{"compound": "ordered In₀.₂₅Sc₀.₃₇₅Al₀.₃₇₅N", "space_group": "Pm, monoclinic", "system": "lattice parameters set to In₂Ga₃Al₃N₈ values", "method": "PBE", "hole effective mass (harmonic mean over directions) [m₀]": 0.693}
{"compound": "Ti₂Ta₂Ru₅Ni", "space_group": "P4mm, tetragonal", "system": "under uniaxial strain of -3.6% in the [100] direction", "method": "PBEsol", "c-axis lattice parameter [Å]": 14.92, "density ρ [g/cc]": 12.04, "mean nearest-neighbour distance [Å]": 2.606, "shortest Ni nearest-neighbour distance [Å]": 2.529, "longest Ni–X distance (X = first-shell neighbor) [Å]": 3.155, "average transverse strain [%]": 1.196}
{"compound": "TiNaTeSe", "space_group": "R3m", "system": "at 8 GPa", "method": "MACE-MPA-0 (machine-learned potential)", "mean atomic volume [Å3/atom]": 20.8}
{"compound": "WN", "space_group": "P6₃mc, hexagonal", "method": "PW91", "remark": "doubtful", "mean magnitude of the group velocity on the Fermi surface [10⁵ m/s]": 3.867}
{"compound": "SnHf₃O₈", "space_group": "Immm, orthorhombic", "method": "MACE-MPA-0 (machine-learned potential)", "mean atomic volume [Å3/atom]": 12.7}
{"compound": "vacancy-ordered double perovskite Cs₂TiCl₆", "system": "under 6 GPa pressure", "method": "r²SCAN", "lattice parameter a [Å]": 9.572, "density ρ [g/cc]": 3.987, "mean nearest-neighbour distance [Å]": 2.563, "shortest Cs nearest-neighbour distance [Å]": 3.385, "longest Cs–X distance (X = first-shell neighbor) [Å]": 3.385, "ΔV/V0 [%]": -20.09, "experiment": "Cs2TiCl6 (Fm-3m) at ambient pressure: a = 10.235 Å (powder X-ray diffraction), density 3.28 g/cm³ (298 K)"}
{"compound": "InGaAl₄N₆", "space_group": "P3m1, trigonal", "method": "PET-OMat-S (machine-learned potential)", "mean atomic volume [Å3/atom]": 11.7}
{"compound": "Mg₅Zn₂O₇", "space_group": "C2/m, monoclinic", "method": "r²SCAN", "mean atomic volume [Å3/atom]": 9.4}
{"compound": "CuF₂", "system": "2D form, ε_biax = +1.2% in plane", "method": "PBEsol+U", "magnetic moment per atom [μB/atom]": 0.33}
{"compound": "Pb₃Zr₂O₇", "space_group": "I4/mmm, tetragonal", "method": "PBE", "average electron effective mass [m₀]": 0.42}
{"compound": "body-centered cubic V", "method": "PBEsol", "mean density of states in a window of roughly ±0.2 eV centred on EF [states/eV per atom]": 1.714, "mean magnitude of the group velocity on the Fermi surface [10⁵ m/s]": 4.092}
{"compound": "ZrTi₂SnS₈", "system": "2D form", "method": "MS2", "electron affinity χ [eV]": 5.76}
{"compound": "BaLuO₂I", "space_group": "Cmcm, orthorhombic", "method": "HSE06", "calculated Eg [eV]": 4.15}
{"compound": "LiAuI₄", "space_group": "P2₁/c, monoclinic", "system": "+1.5% (001) biaxial strain", "method": "LDA", "calculated Eg [eV]": 0.42}
{"compound": "ordered BaZr₀.₅Hf₀.₅O₃", "space_group": "Fm3̄m, cubic", "system": "lattice parameters set to Ba₂ZrTiO₆ values", "method": "AM05", "calculated Eg [eV]": 3.41}
{"compound": "MnFePtCo₉", "space_group": "P3m1, trigonal", "system": "-1% (0001) biaxial strain", "method": "PBE", "mean density of states in a window of roughly ±0.4 eV centred on EF [states/eV per atom]": 1.276, "spin polarisation in the vicinity of the Fermi level [%]": -44.16, "largest local spin magnetic moment μ_spin [μ_B]": 2.950, "strain energy [meV per atom]": 3.154, "average in-plane stress (σxx + σyy)/2 (tensile > 0) [GPa]": -4.265}
{"compound": "Cr₃Si", "space_group": "Pm3̄n, cubic", "system": "+2% (110) biaxial strain", "method": "PBEsol", "mean atomic volume [Å3/atom]": 11.4, "experiment": "unstrained Cr3Si (Pm-3n): volume 11.81 Å³/atom (diffraction)"}
{"compound": "ordered Hf₁.₅Zr₁.₅N₂O₃", "space_group": "Cm, monoclinic", "system": "under uniaxial strain of +1% in the [010] direction", "method": "r²SCAN", "strain energy [meV per atom]": 0.974, "σ_uniaxial (tensile > 0) [GPa]": 2.360}
{"compound": "Zn₂Ta₂O₇", "space_group": "C2/m, monoclinic", "method": "PBE", "remark": "doubtful", "hole effective mass (harmonic mean over directions) [m₀]": 4.492}
{"compound": "ordered Hg₀.₂Zn₀.₈S₀.₆Se₀.₄", "space_group": "Cm, monoclinic", "system": "+2% (0001) biaxial strain", "method": "PBEsol", "calculated Eg [eV]": 0.24}
{"compound": "ordered CaS₀.₅Se₀.₅", "space_group": "P3m1, trigonal", "system": "lattice parameters set to Cd₂SSe values", "method": "HSE06@PBE", "calculated smallest valence-to-conduction band gap at the same k-point [eV]": 4.642}
{"compound": "AuAl₄", "space_group": "Ccce, orthorhombic", "method": "PET-OMat-S (machine-learned potential)", "formation energy [eV per atom]": -0.13}
{"compound": "zinc-blende CuCl", "space_group": "F-43m", "method": "MACE-MPA-0 (machine-learned potential)", "Hill shear modulus [GPa]": 9.36, "Hill-averaged Young's modulus [GPa]": 25.86, "energy relative to wurtzite [meV per atom]": -6.00, "ν_VRH": 0.382, "polycrystalline longitudinal sound velocity [km s⁻¹]": 3.455, "polycrystalline transverse sound velocity [km s⁻¹]": 1.510, "experiment": "shear modulus 8.9 GPa, Young's modulus 24.8 GPa, Poisson's ratio 0.396 (zincblende, Hill average from single-crystal stiffnesses, ultrasonic pulse), longitudinal speed of sound 3.512 km/s (zincblende, Hill average from single-crystal stiffnesses, ultrasonic pulse), transverse speed of sound 1.456 km/s (zincblende, Hill average from single-crystal stiffnesses, ultrasonic pulse)"}
{"compound": "Sc₄Ti₃O₁₂", "space_group": "R3̄, rhombohedral", "method": "HSE06", "calculated smallest valence-to-conduction band gap at the same k-point [eV]": 4.204}